Computed values

CoInMn$_{2}$ [No. 216] / r2SCAN+rVV10 (remark: not the ground state) / volume: 14.4 Å³ per atom
CN$_{2}$TaTi$_{2}$ [No. 44] / PET-OMAD-S (machine-learned potential) / volume: 9.9 Å³ per atom
TaW$_{3}$ [No. 63] / r2SCAN+SOC / volume: 16.3 Å³ per atom
4H-S$_{2}$Sn / LDA / volume: 21.7 Å³ per atom
MgO$_{2}$Sr [No. 141] / SevenNet-l3i5 (machine-learned potential) / volume: 13.9 Å³ per atom
AlC$_{2}$Mo$_{2}$Ti MAX phase / LDA / volume: 11.6 Å³ per atom
CoW$_{3}$ [No. 223] / GGA-PBEsol / volume: 14.4 Å³ per atom
trigonal Se, at 2 GPa / rev-vdW-DF2 / volume: 23.5 Å³ per atom [observed: Se (P3121) at ambient pressure: volume 27.26 Å³/atom (diffraction)]
ordered GaAs$_{0.75}$Sb$_{0.25}$ [No. 38] / PET-MAD-S 1.6 (machine-learned potential) / volume: 24.3 Å³ per atom
Cu$_{5}$In [No. 189] / AM05 / volume: 12.8 Å³ per atom
L12 Pd$_{3}$Ti [No. 221], +1.5% biaxial strain in the (111) plane / HISS / volume: 14.9 Å³ per atom [observed: unstrained Pd3Ti (Pm-3m): volume 13.94 Å³/atom (diffraction)]
CsGaH6LiRb [No. 156] / r2SCAN+SOC / volume: 15.4 Å³ per atom
Al$_{8}$Co$_{3}$Ni [No. 221] / r²SCAN / volume: 14.8 Å³ per atom
BaCu$_{2}$ [No. 191] / mBEEF / volume: 25.1 Å³ per atom
Pb3CdSn2Se6 [Amm2] / WC / volume: 27.1 Å³ per atom
AsAuSr$_{2}$ [No. 225] / vdW-DF / volume: 29.5 Å³ per atom
C15 TaV$_{2}$ [No. 227], +1.6% biaxial strain in the (111) plane / LDA / volume: 14.4 Å³ per atom [observed: unstrained TaV2 (Fd-3m): volume 15.29 Å³/atom (diffraction)]
HNaO [No. 36] / GGA-PBEsol / volume: 9.7 Å³ per atom [observed: HNaO (P21/m): volume 10.98 Å³/atom (diffraction)]
Co$_{2}$RuSi$_{2}$ [No. 69] / LDA / volume: 11.8 Å³ per atom
HRb [No. 194] / PET-OMAD-S (machine-learned potential) / volume: 25.7 Å³ per atom [observed: HRb (Fm-3m): volume 27.35 Å³/atom (298 K, diffraction)]
ZrP2O6F2 [P-3m1] / rVV10 / volume: 13.9 Å³ per atom
BaPdSnSi2 [I4mm] / LDA / volume: 21.3 Å³ per atom
Cd3HgS3Se [Amm2] / r2SCAN+SOC / volume: 26.3 Å³ per atom
AsFe$_{3}$Pt$_{3}$Sb$_{2}$ [No. 174] / r2SCAN+rVV10 / volume: 17.4 Å³ per atom
Al$_{3}$As$_{2}$Ga$_{2}$P$_{3}$ [No. 44], at 1 GPa / PET-OMat-S (machine-learned potential) / volume: 21.6 Å³ per atom
LiRhSbSc [No. 216] / PET-OMAD-S (machine-learned potential) / volume: 16.1 Å³ per atom
wurtzite BeTe, +0.75% biaxial strain in the (11-20) plane / r²SCAN / volume: 23.0 Å³ per atom
CaCl2 [P-3m1] / PET-OMat-S+D3(BJ) (machine-learned potential) / volume: 27.4 Å³ per atom [observed: CaCl2 (Pnnm): volume 28.09 Å³/atom (diffraction)]
PbSe$_{2}$Sr$_{4}$Te$_{3}$ [No. 8] / r²SCAN / volume: 34.6 Å³ per atom
N$_{2}$ScY$_{2}$ [No. 8] / HSE / volume: 16.9 Å³ per atom
Na$_{3}$Se$_{4}$Ta [No. 121] / r²SCAN / volume: 32.1 Å³ per atom
Na2SnGeCl6 [R3] / HSE / volume: 32.0 Å³ per atom